[r2SCAN+rVV10] C15H13IN2OS (P-1, #2): avg. Bader charge (C) = 0.13 e, avg. Bader charge (H) = 0.13 e, avg. Bader charge (O) = -1.21 e, avg. Bader charge (N) = -1.31 e, avg. Bader charge (S) = 0.02 e, avg. Bader charge (I) = 0.13 e
[r2SCAN+rVV10] C10H4O2S2 (P21/c, #14): bulk modulus B = 16 GPa
[r2SCAN+U] Na2NiFeF7 (Imma): formation enthalpy = -2.7 eV per atom
[r2SCAN] GaRu2Y3 (P4/mmm, #123): density of states at the Fermi level = 0.52 per eV per atom
[r2SCAN] WLaN3 (R3c, #161): effective mass of electrons in the (001) plane = 1.1 m_0, effective electron mass in the c direction = 0.96 m_0
[r2SCAN+rVV10] NbKS3 (P21/m, #11): electron effective mass = 0.61 m_0
[r2SCAN+rVV10] ScAgCaTe3 (C2/m, #12): elastic modulus c44 = 27.0 GPa, elastic modulus c55 = 20.5 GPa, elastic modulus c66 = 18.8 GPa, elastic modulus c15 = 0.8 GPa, elastic modulus c25 = 1.0 GPa, elastic modulus c35 = 3.7 GPa
[r2SCAN+rVV10] Ir2RuLa6Br3 (C2/m, #12): product of resistivity and electron mean free path along the least favourable axis = 320 ×10⁻¹⁶ Ω m²
[r2SCAN] InPt3Ca2Si4 (P-4m2, #115): absolute value of eQV_zz/h at the indium nucleus = 141 MHz, highest pure quadrupole resonance frequency of indium = 23.5 MHz
[r2SCAN] NpPO4F (C2/m, #12): V/N = 14 Å³/atom
[r2SCAN] YSc2PtAu2In3 (Amm2): NN Pt–In separation = 2.71 Å, NN Au–In separation = 2.77 Å, NN Sc–Au separation = 2.97 Å, NN Y–Au separation = 3.03 Å
[r2SCAN] TiV2C (Cmcm): V/N = 11 Å³/atom
[r2SCAN] Li3Ce2PuS6 (C2/m): S 3p electron count per atom (filled states) = 4.8, mean energy of the filled sulfur 3p states measured from the valence band edge = -3.33 eV
[r2SCAN] Sr2IrO8H8 (P21/c, #14): formation enthalpy = -1.5 eV per atom
[r2SCAN+rVV10] Tl4ZrS4 (P-1): V/N = 26 Å³/atom [measured: volume 26.31 Å³/atom (296 K, diffraction)]
[r2SCAN] Zn2SrBaGe2 (P-3m1, #164): principal component of the electric field gradient at the germanium site = -3.10 ×10²¹ V/m², electric field gradient asymmetry η at the germanium nucleus = 0.00, absolute value of eQV_zz/h at the germanium nucleus = 14.7 MHz, highest pure quadrupole resonance frequency of germanium = 2.45 MHz
[r2SCAN] ZnAu2AgMg2Sc2 (P-4m2, #115) (remark: metallic, and in good metals electrons carry most of the heat): electronic thermal conductivity from the Wiedemann–Franz law at 300 K = 37 W/m·K, ratio of bulk to shear moduli (K/G) = 2.50, v_l = 4.19 km/s, transverse sound velocity = 2.14 km/s, mean acoustic wave velocity = 2.40 km/s, Debye temperature = 271 K, minimum phonon thermal conductivity = 0.68 W/m·K
[r2SCAN] EuIrAgH6 (F-43m): formation enthalpy = -0.4 eV per atom
[r2SCAN] NbGe2 (Fddd, #70): avg. Bader charge (Nb) = 0.97 e, avg. Bader charge (Ge) = -0.48 e
[r2SCAN] Ag3HfF8 (Pm-3m): site-resolved magnetic moment (Ag) = 0.25 μ_B, site-resolved magnetic moment (F) = 0.03 μ_B
[r2SCAN+rVV10] MoO2F2 (Pmc21): avg. Bader charge (Mo) = 2.96 e, avg. Bader charge (O) = -0.91 e, avg. Bader charge (F) = -0.57 e
[r2SCAN+rVV10] Cu2NaRbI4 (I222, #23): V/N = 37 Å³/atom
[r2SCAN] Ru2Ta4N (Fd-3m, #227): principal component of the electric field gradient at the ruthenium site = 3.49 ×10²¹ V/m², electric field gradient asymmetry η at the ruthenium nucleus = 0.00, absolute value of eQV_zz/h at the ruthenium nucleus = 38.8 MHz, highest pure quadrupole resonance frequency of ruthenium = 11.6 MHz, principal component of the electric field gradient at the nitrogen site = 0.39 ×10²¹ V/m², electric field gradient asymmetry η at the nitrogen nucleus = 0.00
[r2SCAN] SnInNi2 (Pmmn, #59): hyperbolic spectral bandwidth Δ(ħω) = 0.00 eV, average imaginary part of the interband relative permittivity (800–2500 nm) = 23